Computed values

compound  symmetry  system  functional  remark  result  experiment
GeS  -  two-dimensional crystal  HSE06@PBE  -  EA 2.95 eV  -
CoNiGeSi  P21  -  GGA-PBE  -  formation energy -0.32 eV/atom  -
cubic SrNbO3  -  in the BaNbO3 lattice  SevenNet-l3i5 (machine-learned potential)  -  B0 147 GPa  -
monoclinic ordered SnS0.6Se1.4  Cm  -  PET-OMat-S+D3(BJ) (machine-learned potential)  -  cell volume per atom 24.9 A^3/atom  -
PdNiZn2  P4/mmm  -  GGA-PBE  -  C44 84.31 GPa  -
hexagonal AlBNAs  P-6m2  under uniaxial strain of -1% in the [11-20] direction  PBEsol+D3  -  theoretical band gap 0.00 eV  -
NaCl-type ScP  -  -  LDA  -  density of electronic states g(E) within roughly 0.2 eV on either side of the Fermi level 0.133 states/eV per atom  -
hexagonal BaS  P63/mmc  initialized in the NiAs-type phase  GGA-PBEsol  -  formation energy -2.03 eV/atom  BaS (Fm-3m): formation enthalpy = -460.2 kJ/mol, or -2.385 eV/atom (298.15 K)
trigonal TaNbMo2C2  P3m1  P3m1 site ordering, fraction of unlike pairs = 30%  GGA-PBE  doubtful: it includes the strain energy of another functional's geometry  total energy with respect to the P3m1 configuration with 40% unlike-atom pairs 3.975 meV atom⁻¹  -
La2YAlO6  P3m1  -  GGA-PBE  -  effective mass of electrons 0.63 m_e  -
Sb2Te3  -  sheet, +0.5% biaxial strain in its plane  PET-OMAD-S+D3(BJ) (machine-learned potential)  -  lowest optical phonon frequency at Γ (imaginary shown as negative) 46.98 cm⁻¹  -
rhombohedral GeHf3C3Sn  R3m  -  PET-OMAD-S (machine-learned potential)  without LO-TO splitting  highest-frequency Γ mode without LO–TO splitting 712 cm⁻¹  -
monoclinic ordered Mg0.5Zn0.5Cl2  P2/m  -  PET-OMat-S+D3(BJ) (machine-learned potential)  -  lowest optical phonon frequency at Γ (imaginary shown as negative) 86.25 cm⁻¹  -
monoclinic CdSnBr4  C2/m  -  rev-vdW-DF2  -  mean distance between the bromine site and the 3 closest atoms 2.908 Å  -
cubic PbF2  Fm-3m  -3% (111) biaxial strain  GGA-PBEsol  -  E(ε) − E(0) 9.926 meV atom⁻¹; average in-plane stress (tensile positive) -3.134 GPa  -
orthorhombic TaNbO5  Pmm2  +5.4% shear deformation between [010] and [100]  GGA-PBEsol  -  average nearest-neighbor distance 1.883 Å; shortest Ta nearest-neighbour distance 1.869 Å; longest center-to-vertex distance in the Ta coordination polyhedron 2.183 Å  -
tetragonal Ba2HfSi2O8  P4bm  -  GGA-PBE  -  theoretical density 5.178 g/cm^3; average nearest-neighbor distance 1.836 Å; length of lattice vector a 8.811 Å; lattice parameter c 5.265 Å; first-shell ⟨d⟩ at the Hf site 1.875 Å  -
cubic perovskite KZnF3  -  -  GGA-PBE  -  static dielectric constant κ 10.6  static permittivity = 8.6 (single crystal, infrared reflectivity at room temperature)
B4As3Sb  Cm  -  LDA  -  cell volume per atom 14.4 A^3/atom  -
rhombohedral Zn2Cd2SeTe3  R3m  -  r²SCAN+D4  -  cell volume per atom 29.9 A^3/atom  -
orthorhombic Co2PtPd3Ni6  Pmm2  -  AM05  -  magnetization M 0.77 μB/atom  -
monoclinic ordered LiCl0.75Br0.25  C2/m  -2.4% (010) biaxial strain  GGA-PBEsol  -  longest center-to-vertex distance in the Li coordination polyhedron 2.633 Å; out-of-plane strain normal to (010) 1.486 %  -
monoclinic MgSiO3  C2/m  (001)-plane biaxial strain: +2%, cell clamped out of plane  LDA  -  effective mass of electrons 0.37 m_e  -
rutile VO2  P42/mnm  -  r²SCAN  -  G_VRH 123.9 GPa; Young's modulus (Voigt–Reuss–Hill average) 318.0 GPa; C11 323.8 GPa; C12 232.2 GPa; C13 151.7 GPa; C33 486.5 GPa  -
tetragonal BaSrHf2O6  P4/mmm  P4/mmm site ordering, fraction of unlike pairs = 67%  PET-OMat-S (machine-learned potential)  -  cell volume per atom 14.5 A^3/atom  -
hexagonal AgCuN  P63/mmc  -  GGA-PBEsol  without LO-TO splitting  highest-frequency Γ mode without LO–TO splitting 513 cm⁻¹  -
orthorhombic LaCo2Bi2O7  Cmc21  -  r²SCAN  -  magnetization M 0.57 μB/atom  -
cubic LaAu  Pm-3m  -  GGA-PBEsol  -  theoretical density 10.90 g/cm^3; average nearest-neighbor distance 3.215 Å; length of lattice vector a 3.713 Å; mean distance between the gold site and the 8 closest atoms 3.215 Å  -
InS  -  sheet, -1.6% uniaxial strain in its plane, at right angles to a shortest lattice vector  PBE+D2  -  effective mass of electrons 0.25 m_e  -
orthorhombic HfTiN  Cmmm  -1% (010) biaxial strain  GGA-PBE  -  density of electronic states g(E) within roughly 0.2 eV on either side of the Fermi level 0.463 states/eV per atom; E(ε) − E(0) 3.835 meV atom⁻¹; average in-plane stress (tensile positive) -4.308 GPa  -
hexagonal Li2InPb  P63/mmc  -  GGA-PBEsol  -  density of electronic states g(E) within roughly 0.2 eV on either side of the Fermi level 0.431 states/eV per atom  -
tetragonal PbZrO2Se  P4/mmm  external pressure of 7.5 GPa  MACE-MPA-0 (machine-learned potential)  -  lowest optical phonon frequency at Γ (imaginary shown as negative) -177.7 cm⁻¹  -